Calculated properties

Task: estimate the HSE06+D3(BJ) result for triclinic C$_{20}$H$_{17}$ClN$_{2}$O$_{4}$ (P1, no. 1) (at a pressure of 4.5 GPa) (remark: doubtful).
Answer: harmonic average of the effective mass of holes over crystal directions 2.180 m_e

Q: What does DFT-r2SCAN give for monoclinic Cd$_{3}$HgSSe$_{3}$ (Pm, no. 6)?
A: The strong-absorption onset (α = 10 μm⁻¹) is 2.315 eV, the spectral reflectance at 589 nm is 22.66 %, the RI at 589 nm is 2.763, the imaginary refractive index (589 nm) is 0.361, the RI at 193 nm is 2.405 and the imaginary refractive index (193 nm) is 1.550.

Q: What does MACE-MPA-0 (machine-learned potential) give for trigonal BaSbAsO$_{6}$ (P$\bar{3}$1m, no. 162)?
A: The lowest zone-center optical phonon frequency (negative if imaginary) is 56.98 cm^-1.

Task: estimate the r2SCAN+D3(BJ) result for monoclinic C$_{24}$H$_{20}$O$_{4}$ (P2$_{1}$/c, no. 14) (remark: doubtful: two programs disagree under rVV10).
Answer: unit-cell parameter a 11.99 Å and unit-cell parameter b 4.924 Å
Experimentally, C24H20O4 (P21/c) has a = 9.172, b = 6.048, c = 9.545 Å (290 K, synchrotron powder XRD, on the paper's own axes).

Task: estimate the DFT (LDA) result for B2 PdIn ((110)-plane biaxial strain: +3.6%).
Answer: volume 17 Å^3/atom

Task: estimate the DFT-HSE06 result for orthorhombic AlGaS$_{3}$ (Pmm2, no. 25) (lattice fixed to that of AlGaSe$_{3}$).
Answer: computed minimum vertical band gap 2.594 eV and harmonic average of the effective mass of holes over crystal directions 1.279 m_e

Task: estimate the DFT-r2SCAN result for monoclinic WSnS$_{4}$ (Cm, no. 8).
Answer: mean density of states in a window of roughly ±0.2 eV centred on E$_{F}$ 0.252 states/eV per atom

Task: estimate the MACE-MPA-0 (machine-learned potential) result for orthorhombic ZrTiTa$_{2}$Hf$_{4}$Ge$_{4}$ (Pmm2, no. 25).
Answer: volume 19 Å^3/atom

Q: What does DFT (LDA) give for Pb3SiO (Pm-3m)?
A: The mean density of states in a window of roughly ±0.2 eV centred on E$_{F}$ is 0.215 states/eV per atom.

Q: What does GW (G0W0 from HSE06) give for orthorhombic CsAuHgO$_{2}$ (Cmme, no. 67)?
A: The computed minimum vertical band gap is 2.672 eV.

Q: What does OFR2 give for cubic Ni$_{2}$GaS$_{4}$ (Fd$\bar{3}$m, no. 227)?
A: The mean density of states in a window of roughly ±0.4 eV centred on E$_{F}$ is 0.703 states/eV per atom.

Task: estimate the rVV10 result for monoclinic SrPbSCl$_{2}$ (P2/m, no. 10) (lattice fixed to that of SrCaSCl$_{2}$).
Answer: electron band mass 0.51 m_e

Q: What does DFT-r2SCAN give for Ag2Mo2O7 (P-1) (-1% biaxial strain in the (100) plane) (remark: doubtful)?
A: The harmonic average of the effective mass of holes over crystal directions is 1.938 m_e.

Q: What does SevenNet-l3i5 (machine-learned potential) give for tetragonal Ta$_{2}$PdSi$_{2}$ (P4/mbm, no. 127)?
A: The volume is 15 Å^3/atom.

Q: What does HISS give for tetragonal Fe$_{5}$CoPd$_{2}$Ni$_{2}$ (P4/mmm, no. 123) ((001)-plane biaxial strain: -1%)?
A: The mean density of states in a window of roughly ±0.2 eV centred on E$_{F}$ is 0.357 states/eV per atom, the degree of spin polarisation around E$_{F}$ is -47.89 % and the largest local spin magnetic moment μ$_{spin}$ is 3.402 μB.

Q: What does DFT-PBEsol give for monoclinic Al$_{6}$PAs$_{2}$Sb$_{3}$ (Cm, no. 8) (remark: doubtful: it relaxed to a cell whose proportions differ from the given one's by over 8%)?
A: The harmonic average of the effective mass of holes over crystal directions is 0.230 m_e.

Task: estimate the DFT-PBEsol result for cubic CmPt$_{2}$ (Fd$\bar{3}$m, no. 227) (at a pressure of 12 GPa).
Answer: lowest zone-center optical phonon frequency (negative if imaginary) 48.66 cm^-1

Q: What does SevenNet-0 (machine-learned potential) give for rock-salt nickel oxide ((001)-plane biaxial strain: +1.6%) (remark: not the ground state)?
A: The volume is 10 Å^3/atom.
In experiments on unstrained NiO (Fm-3m), the volume is 9.08 Å³/atom (diffraction).

Q: What does DFT (LDA) give for Hf4Ga2S (C2/m)?
A: The mean density of states in a window of roughly ±0.2 eV centred on E$_{F}$ is 0.623 states/eV per atom.

Task: estimate the rVV10 result for triclinic C$_{10}$H$_{14}$O$_{4}$Pt (P$\bar{1}$, no. 2) (remark: doubtful).
Answer: harmonic average of the effective mass of holes over crystal directions 2.335 m_e

Task: estimate the PET-OMAD-S+D3(BJ) (machine-learned potential) result for orthorhombic C$_{2}$H$_{6}$ISb (Pbca, no. 61).
Answer: formation energy per atom -0.2 eV per atom

Q: What does GFN1-xTB (tight binding) give for monoclinic Ti$_{3}$Se$_{5}$ (C2/c, no. 15) (uniaxial strain ∥ [010]: +2.4%)?
A: The mean density of states in a window of roughly ±0.4 eV centred on E$_{F}$ is 2.430 states/eV per atom.

Task: estimate the DFT-HSE06 result for Sn9C7 (P3m1).
Answer: computed E$_{gap}$ 0.0 eV

Task: estimate the AM05 result for hexagonal Cs$_{6}$AgAuSe$_{2}$ (P$\bar{6}$m2, no. 187).
Answer: harmonic average of the effective mass of holes over crystal directions 2.500 m_e

Q: What does DFT-r2SCAN give for inverse trirutile Cr$_{2}$TeO$_{6}$ (↑↓↑↓ spin stacking of (100) planes)?
A: The crystal density is 5.807 g cm⁻³ and the avg. NN distance r$_{NN}$ is 1.940 Å.

Q: What does PBEsol+DMFT give for tetragonal MgCdRh$_{8}$Zn$_{4}$Sn$_{2}$ (I4/mmm, no. 139)?
A: The computed E$_{gap}$ is 0.0 eV.

Task: estimate the DFT-r2SCAN result for CsCl-type ScZn.
Answer: volume 19 Å^3/atom
Experiment gives ScZn (Pm-3m) a volume of 18.80 Å³/atom (diffraction).

Q: What does DFT-r2SCAN give for monoclinic In$_{4}$N$_{3}$P (Cc, no. 9)?
A: The formation energy per atom is -0.1 eV per atom.

Q: What does DFT-PBEsol give for Bi2S3 (Pccn) (+1.6% biaxial strain in the (001) plane)?
A: The E$_{strain}$ is 2.681 meV atom⁻¹ and the average of the two in-plane principal stresses (tension taken as positive) is 1.000 GPa.

Q: What does DFT-PBEsol give for MnPd5Si (P4/mmm)?
A: The lowest zone-center optical phonon frequency (negative if imaginary) is 94.91 cm^-1.

Q: What does DFT-HSE06 give for tetragonal RbKCu$_{2}$C$_{4}$ (P$\bar{4}$m2, no. 115)?
A: The computed minimum vertical band gap is 3.283 eV.

Task: estimate the DFT-r2SCAN result for monoclinic NbVTi$_{4}$Si$_{2}$C$_{8}$ (Pm, no. 6).
Answer: formation energy per atom -0.2 eV per atom